Cr2PtSe2Te4 [P3m1] by revPBE → net moment 0.58 μB/atom
Li2TaNbO6 [P4/m] by HSE06@PBE → calculated smallest direct gap 4.249 eV
CdSnO3 [C2/m], -2% (010) biaxial strain by DFT (PBE) → volume 14.2 Å³/atom
cubic ZrO2 [Fm-3m] by MACE-MPA-0 (machine-learned potential) → lowest optical phonon at the zone centre (negative if imaginary) 180.4 cm⁻¹
Mg3Cd3S4Se2 [Cm], [010]–[001] shear strain: +1.12% by DFT (PBEsol) → mean distance to the nearest neighbour 2.643 Å, shortest distance from Se to its first shell of neighbours 2.700 Å, longest distance from Se to its first shell of neighbours 2.783 Å
CdI2-type HfSe2, -0.5% (0001) biaxial strain by CHGNet 0.3.0+D3(BJ) (machine-learned potential) (remark: without LO-TO splitting) → top optical phonon 211 cm-1
CdZn2Se3 [P3m1] by PBE0@PBE → calculated smallest direct gap 2.413 eV
Mg2Co3Cu3C2 [P-4m2], at 2.5 GPa by DFT (PBEsol) → density of states within about 0.2 eV of the Fermi level 0.592 states/eV per atom
Y4Ti3SnO14 [R-3m], [1-100]–[11-20] shear strain: +3% by DFT (PBEsol) (remark: doubtful) → hole mass (harmonic mean over directions) 0.790 m_e
ordered Hf0.25Zr0.75O2 [I-42m] by DFT (PBEsol) (remark: doubtful) → hole mass (harmonic mean over directions) 1.496 m_e
ordered W0.5Mo0.5Se1.75Te0.25 [Pm] by PBE+D3(BJ) → volume 20.4 Å³/atom
ordered Mg0.4Cd0.6O [Imm2] by DFT (PBEsol) → density 5.388 g/cm³, mean distance to the nearest neighbour 2.040 Å, lattice constant a 3.408 Å, lattice constant b 17.20 Å, lattice constant c 4.898 Å, mean distance from the Cd site to its 4 nearest neighbours 2.195 Å
La4Ti3O12 [R-3], -2.25% (0001) biaxial strain by hybrid DFT (HSE06) → calculated band gap 4.65 eV; vs lab value: unstrained La4Ti3O12 (R-3): band gap = 3.95 eV (powder, diffuse reflectance onset)
MgPb3O4 [I4mm], +1.5% biaxial strain in the (001) plane by HSEsol → calculated band gap 2.99 eV
In6AlP5As2 [R3m], -1.5% biaxial strain in the (0001) plane by LAK → calculated smallest direct gap 1.359 eV
LiNbWO6 [R3] by PBE0@PBE → calculated band gap 5.26 eV